crystal  space group  case  observed  method  remark  result
CaYPd$_4$Si$_2$P$_2$  P4mm  periodic 1/1 multilayer  -  SevenNet-l3i5 (machine-learned potential)  -  bulk modulus B$_0$ 125 GPa
La$_4$Se$_3$S$_3$  Pm  periodic 1/1 multilayer  -  QSGW  -  calculated band gap E$_g$ 2.0 eV
NiIrGe$_2$  Pmc2$_1$  periodic 1/1 multilayer  -  vdW-DF  -  DOS within ~0.4 eV of E$_F$ 0.334 states/eV per atom
In$_3$Ga$_3$P$_4$As$_2$  C222  periodic 2/2 multilayer  -  HSE06  -  formation energy -0.4 eV atom⁻¹
SnGeS$_2$  Pmc2$_1$  periodic 3/3 multilayer  -  HSE06  -  calculated band gap E$_g$ 1.6 eV
Ti2MoCo  P4/mmm  -  -  PBEsol  -  DOS within ~0.4 eV of E$_F$ 0.916 states/eV per atom; spin polarization near the Fermi level -1.68 %; largest on-site spin moment 0.453 μB
GaTeSiAs  -  2D sheet, parallel-stacked bilayer, Te on top of Te  -  HSE06+D3  -  calculated band gap E$_g$ 1.5 eV
LiCoIrSi  R-3m  2 + 2 superlattice  -  r2SCAN  -  elastic Debye temperature θ$_D$ 514.1 K
CoPdPt$_6$Si$_2$Ge$_2$  P1  periodic 2/2 multilayer  -  r2SCAN  -  DOS within ~0.4 eV of E$_F$ 0.311 states/eV per atom
CaZnP  C2/m  -  -  HSE06  -  calculated band gap E$_g$ 1.2 eV
BaAg$_2$Sb$_2$  I4/mmm  -  -  WC  -  DOS within ~0.4 eV of E$_F$ 0.380 states/eV per atom
In$_2$Ga$_2$P$_2$AsSb  C2  periodic 1/1 multilayer  -  N12-SX  -  calculated band gap E$_g$ 1.1 eV
TaSeS  Cm  -  TaSeS (phase not stated): band gap = 0 eV (a metal, no gap)  HSE06+D3(BJ)  -  calculated band gap E$_g$ 0.0 eV
Gd$_2$B$_3$C$_2$  Cmmm  -  -  r2SCAN  -  net magnetization 2.1 μ_B/atom
CrB-type YGe  -  -  -  SevenNet-0 (machine-learned potential)  -  V/N 23 Å³/atom
InB$_2$  P6/mmm  -  -  r2SCAN  -  bulk modulus B$_0$ 115 GPa
Mg$_3$ZnS$_2$Te$_2$  Pmm2  -  -  r2SCAN  doubtful  m$_h$* (harmonic average over directions) 0.641 mₑ
PdGa  Pm-3m  -  PdGa (P213): formation enthalpy = -143.2 kJ/mol, or -0.7421 eV/atom (powder, direct synthesis calorimetry)  r2SCAN  -  formation energy -0.6 eV atom⁻¹
indium niobate (InNbO$_4$)  Cmcm  -  -  LAK  -  calculated band gap E$_g$ 4.0 eV
Na$_2$Cu$_2$BrClI$_2$  P3m1  periodic 1/1 multilayer  -  r2SCAN  -  V/N 30 Å³/atom
scheelite-type SrMoO4  I41/a  -  -  BLYP  -  m$_h$* (harmonic average over directions) 2.607 mₑ
WIr$_2$Ga  P4/mmm  -  -  BLYP  doubtful: it includes the strain energy of another functional's geometry  formation energy -0.2 eV atom⁻¹
barium disilicide (BaSi$_2$)  P6/mmm  -  BaSi2 (Pnma): longitudinal speed of sound = 4.1 km/s (measured sound velocity), Debye temperature = 260 K  PET-OMAD-S (machine-learned potential)  -  elastic modulus C$_{44}$ 42.80 GPa; Voigt-Reuss-Hill Poisson ratio ν$_{VRH}$ 0.351; speed of sound (longitudinal, polycrystalline) 4.043 km s⁻¹; speed of sound (shear waves, polycrystal) 1.938 km s⁻¹; elastic Debye temperature θ$_D$ 223.6 K
nickel(II) telluride (NiTe)  -  2D sheet  -  rVV10  doubtful  work function Φ 4.7 eV